Computed values

formula, space group, system, method, remark, result, measured
LiGa2, Fm-3m, -, PW91, -, minimum optical phonon frequency ω_min at the Γ point (imaginary modes negative) 101.5 1/cm, -
tetragonal BaCu2S2, -, (001) in-plane biaxial strain of -3%, DFT (PBEsol), -, "minimum optical phonon frequency ω_min at the Γ point (imaginary modes negative) 79.92 1/cm; average lattice thermal conductivity at room temperature 2.310 W m-1 K-1; lattice thermal conductivity κ⊥ (normal to c) at room temperature 2.487 W m-1 K-1; phonon thermal conductivity along the c-axis at room temperature 1.954 W m-1 K-1; κl,avg (300 K, no isotope scattering) 2.324 W m-1 K-1", "unstrained BaCu2S2 (I4/mmm): thermal conductivity = 0.6 W/(m K) (polycrystal, 295 K, total thermal conductivity), thermal conductivity = 0.86 W/(m K) (polycrystal, 295 K, laser flash)"
D022 TiAl3, I4/mmm, -0.75% biaxial strain in the (001) plane, EAM (force field), doubtful: it relaxed to a cell whose proportions differ from the given one's by over 8%, minimum optical phonon frequency ω_min at the Γ point (imaginary modes negative) 221.9 1/cm, -
Zr2NbCN2, I4mm, -, PET-OMAD-S (machine-learned potential), -, minimum optical phonon frequency ω_min at the Γ point (imaginary modes negative) 155.0 1/cm, -